Computed values

According to DFT (PBEsol), NaSb (001) in P2_1/c, #14 (11.0 Å film) has an ionization potential of 3.5 eV.
At the DFT (LDA) level, a sheet of BiSb3Te6 shows an ionization potential of 5.3 eV.
At the DFT (PBE) level, NbVO5 (100) in Pmn2_1, #31 (3.7 Å film) shows an ionization potential of 7.1 eV.
According to DFT (PBEsol), Sn2GeSi (11-20) in R3m, #160 (6.4 Å film, hydrogen-capped) has an ionization potential of 4.6 eV.
According to PBE+D3, a sheet of alpha-SnO in P4/nmm (4 layers) has an ionization potential of 4.2 eV. Experiment gives SnO (P4/nmm) an ionisation energy of 4.65 eV (film, p-type, measured in air, photoelectron spectroscopy in air).
At the DFT (PBE) level, a sheet of SnGeSe4 shows an ionization potential of 5.7 eV.
At the PBE0@PBE level, zinc(II) oxide (10-10) (8.5 Å film) shows an ionization potential of 7.8 eV. In the lab, the (10-10) surface of ZnO (P63mc) shows an ionisation energy of 7.82 eV ((10-10) face).
At the PBE+U level, CdZn2S3 (100) in I-4m2, #119 (7.9 Å film) shows an ionization potential of 6.0 eV.
At the DFT (PBEsol) level, zinc silicon nitride (11-20) in R3m, #160 (4.6 Å film) shows an ionization potential of 5.6 eV.
At the DFT (PBE) level, a 2D sheet of gallium(II) selenide shows an ionization potential of 5.8 eV.
According to DFT (LDA), a slab cut parallel to the (11-20) plane of GaAlN2 (about 8 Å thick, with In for the outermost Al) has an ionization potential of 5.8 eV.
According to DFT (PBEsol), copper aluminum telluride (110) in I-42d, #122 (6.4 Å film) has an ionization potential of 5.1 eV.
At the BLYP level, a slab cut parallel to the (110) plane of SnPtTe4 (about 11 Å thick ({100} on the underlying cubic axes)) shows an ionization potential of 4.5 eV.
At the PBE0@PBE level, Li3Cl2I (110) in I4/mmm, #139 (5.5 Å film) shows an ionization potential of 7.9 eV.
According to hybrid DFT (HSE06), a 2D sheet of alpha-tin(II) selenide (4 layers) has an ionization potential of 4.7 eV. Experimentally, SnSe (orthorhombic (GeS-type, Pnma)) has an ionisation energy of 4.92 eV ((100) face, XPS secondary cut-off).
At the DFT (PBE) level, rock-salt lead(II) selenide (110) (10.9 Å film) shows an ionization potential of 4.5 eV.
At the rev-vdW-DF2 level, a 2D sheet of chromium sulfur bromide in Pmmn, #59 (2 layers) shows an ionization potential of 5.9 eV.
According to PBE+D3(BJ), a 2D sheet of InGaSeTe in R3m, #160 (3 layers) (remark: doubtful) has an ionization potential of 4.7 eV.
At the PBE+D3(BJ) level, a 2D sheet of Al3GaSe4 (remark: doubtful) shows an ionization potential of 5.7 eV.
At the HSEsol level, Ga2AsSb (11-20) in P3m1, #156 (8.4 Å film) shows an ionization potential of 5.4 eV.
According to HSEsol, a 2D sheet of Sn3S2Se4 in Cm, #8 (2 layers) (remark: doubtful) has an ionization potential of 6.4 eV.
At the DFT (LDA) level, 2H-aluminium phosphide (10-10) (16.7 Å film) shows an ionization potential of 5.8 eV.
At the PBE+D3(BJ) level, a sheet of Sb2Te3 in Pnma (1 layer) shows an ionization potential of 4.8 eV.
According to DFT (LDA), a 2D sheet of HfZrS4 in C2/m, #12 (2 layers) has an ionization potential of 6.3 eV.